DFT results

ScRhGa5 (space group P4/mmm) | PET-OMat-S (machine-learned potential) | heat of formation: -0.53 eV per atom
Al1 As1 Cd1 Se1 (space group R3m) | PBEsol0 | computed band gap: 2.53 eV
Mo1 Ta2 (space group P-3m1) | BEEF-vdW | average volume per atom: 17.4 A^3/atom
moganite (SiO2) (space group C2/c), +3% biaxial strain in the (100) plane | hybrid DFT (HSE06) (remark: doubtful) | average volume per atom: 14.2 A^3/atom [experimental value: unstrained SiO2 (C2/c): volume 12.67 Å³/atom (298 K, diffraction)]
Nb2 Ru1 (space group I4/mcm), on the lattice of Nb2Fe | DFT (r2SCAN) | average nearest-neighbor distance: 2.604 Å | average nearest-neighbor distance at the 10-coordinate Ru site: 2.607 Å
Cd3 Hg2 Se3 Te2 (space group Cm) | DFT (r2SCAN) | maximum zone-centre vibrational frequency of the computational cell: 183.8 1/cm
Al2 Ba1 Ca1 In2 Te8 (space group P422), -1% biaxial strain in the (001) plane | DFT (r2SCAN) | min. optical phonon freq. at Γ (imag. as negative): 41.61 1/cm | ⟨ε∞⟩: 7.504 | direction-averaged n(0): 2.739
Au4 Ti1 (space group I4/m), +0.8% biaxial strain in the (110) plane | PET-OMAD-S (machine-learned potential) | energy relative to the unstrained structure: 1.191 meV/atom | half-trace of the in-plane stress tensor (compression negative): 1.449 GPa
Pd4 S1 (space group P-42₁c) | r2SCAN+SOC | heat of formation: -0.23 eV per atom [experimental value: formation enthalpy -67 kJ/mol (298 K)]
Al1 In2 N5 Sc2 (space group R3m), at 4 GPa | DD-r2SCANH | computed band gap: 3.14 eV
Cd1 S2 Sn1 (space group P3m1), on the lattice of SnHgS2 | rSCAN | computed band gap: 0.00 eV
2H-WSe₂, +2.25% biaxial strain in the (0001) plane, other dimensions held | r2SCANh | computed band gap: 1.36 eV [experimental value: unstrained WSe2 (2H, P63/mmc): band gap 1.2 eV]